Formula, Space group, System, Functional, Remark, Result, expt.
MnPt7, I4/mmm, "ε = +2.25% along [001], all other strain components zero", PBEsol, "doubtful: the k-mesh, or the interpolation on it, may be too coarse", strain-induced change in total energy 7.846 meV atom⁻¹; uniaxial stress (tension positive) 7.480 GPa, -
Ag4Sn, R-3m, -, LDA, -, E_form 0.08 eV/atom, -
ZrPd3Ge4, Pm, -, r2SCAN, -, atomic volume 17.5 Å³/atom, -
In2Al3NP4, R3m, -, r2SCAN, -, atomic volume 20.3 Å³/atom, -
CuAsSe4, C2/m, -, PBEsol, -, unit cell dimension a 11.53 angstrom; lattice parameter b 3.757 angstrom; cell length c 6.441 angstrom; ρ_calc 6.501 g/cm^3; average nearest-neighbor distance 2.530 angstrom; lattice parameter β (conventional cell) 123.7 °, -
Mg2Sn2P3Sb, C2, -, MACE-MPA-0 (machine-learned potential), -, G_VRH 19.47 GPa; Young's modulus (Voigt–Reuss–Hill average) 52.59 GPa; Voigt-Reuss-Hill Poisson ratio ν_VRH 0.351; vL (polycrystal) 4.713 km s⁻¹; aggregate shear-wave velocity VS 2.261 km s⁻¹; θD from elastic constants 251.4 K, -
N, Cmcm, P = 3 GPa, HSE06+D3(BJ), -, computed electronic band gap 8.73 eV, "N2 (Pa-3): optical gap = 8.5 eV (film, 6 K, VUV absorption)"
AlGa4NAs4, R3m, -, PET-MAD-S 1.6 (machine-learned potential), -, G_VRH 23.74 GPa; Young's modulus (Voigt–Reuss–Hill average) 64.63 GPa; elastic stiffness constant C11 102.5 GPa; elastic stiffness constant C12 86.24 GPa; elastic stiffness constant C13 36.85 GPa; elastic stiffness constant C33 175.9 GPa, -
Ti5WZn2, I4/mmm, -, MS-B86bl, -, N(E) within ~0.2 eV of EF 1.371 states/eV per atom, -
K4NiPdTe4, C2/m, -, LDA, -, computed electronic band gap 0.29 eV, -
Hf2Pt2Se7Te, P3m1, -, rev-vdW-DF2, -, atomic volume 23.7 Å³/atom, -
Ag2GeO3, Imm2, -, SOGGA, doubtful: it includes the strain energy of another functional's geometry, E_form -0.77 eV/atom, -
Sc2SSe2, Immm, -, PET-OMat-S (machine-learned potential), without LO-TO splitting, top zone-centre optical mode 285 1/cm, -
Ni7Sb, P-6m2, -, SevenNet-0 (machine-learned potential), without LO-TO splitting, top zone-centre optical mode 257 1/cm, -
Ga2Te2S3, C2/m, -, rev-vdW-DF2, -, E_form -0.36 eV/atom, -
URh2Si2, Fmmm, (110) plane strained biaxially by +2.25%, r2SCAN, -, N(E) within ~0.4 eV of EF 0.588 states/eV per atom; maximum atom-resolved spin moment 2.316 μB, "URh2Si2 (I4/mmm): ordered moment = 1.96 μB (for U, at 4.2 K, by neutron diffraction, on a polycrystal)"
RbSbV2O6, I-42m, -, PBEsol, -, N(E) within ~0.2 eV of EF 0.421 states/eV per atom; DOS spin polarization near EF -1.39 %; maximum atom-resolved spin moment 0.246 μB, -
BiInS3, R3m, -, LDA, -, direction-averaged hole mass mh (harmonic mean) 0.796 m_0, -
AgCuZnSnSe4, P1, -, HSE06, -, computed electronic band gap 0.97 eV, "AgCuZnSnSe4 (alloy, I-4): band gap = 1.12 eV (film)"
Cd2Zn4STe2Se3, Cm, "-3% (001) biaxial strain, out-of-plane dimension fixed", r2SCAN, -, average in-plane stress (σxx + σyy)/2 (tensile > 0) -4.561 GPa, -
Si9C7, P3m1, -, HSE06, doubtful: the cell's symmetry or starting geometry may have kept it from a lower structure, N(E) within ~0.4 eV of EF 0.150 states/eV per atom, -
FrKCuAuTe2, P3m1, -, r2SCAN, -, computed electronic band gap 0.00 eV, -
cubic ZrO2, Fm-3m, -, r2SCAN, -, G_VRH 116.2 GPa; Young's modulus (Voigt–Reuss–Hill average) 302.9 GPa; Voigt-Reuss-Hill Poisson ratio ν_VRH 0.304; vL (polycrystal) 8.156 km s⁻¹; aggregate shear-wave velocity VS 4.329 km s⁻¹; θD from elastic constants 647.5 K, "Young's modulus = 200 GPa (cubic, ceramic, 293 K), Poisson's ratio = 0.32 (cubic); ZrO2 (monoclinic, P21/c): shear modulus = 96 GPa (polycrystal, 298 K); ZrO2 (phase not stated): longitudinal speed of sound = 7020 m/s (ceramic, sample density 5.70 g/cm3), transverse speed of sound = 3660 m/s (ceramic, sample density 5.70 g/cm3)"
Ag2CoSnS4, I-4, -, PBEsol, -, atomic volume 21.4 Å³/atom, -
K2NaTa3O9, P-3m1, -, LDA, -, computed minimum direct energy gap 2.327 eV, -
CoNi2Cd, P4/mmm, -, r2SCAN, -, N(E) within ~0.2 eV of EF 0.916 states/eV per atom; ⟨vF⟩ 2.904 10⁵ m/s; DOS spin polarization near EF -68.30 %; G_VRH 56.40 GPa; Young's modulus (Voigt–Reuss–Hill average) 151.2 GPa; elastic stiffness constant C11 227.2 GPa, -
SrGe2Te3, Immm, -, r2SCAN, -, computed electronic band gap 0.95 eV, -
orthorhombic ZnGeN2, Pna21, +0.75% uniaxial strain along [100], SevenNet-l3i5+D3(BJ) (machine-learned potential), -, strain-induced change in total energy 0.469 meV atom⁻¹; uniaxial stress (tension positive) 1.749 GPa, -
C14 TiCr2, -, (10-10) plane strained biaxially by -0.75%, r²SCAN-L, -, N(E) within ~0.4 eV of EF 0.758 states/eV per atom, -
AgCu8, R-3, -, EAM (force field), without LO-TO splitting, top zone-centre optical mode 233 1/cm, -
BeHgZn8Se6Te4, C2, -, r²SCANh, -, computed electronic band gap 1.91 eV, -
C30H36Br2N2O4, P-1, -, vdW-DF2, -, computed minimum direct energy gap 1.805 eV, -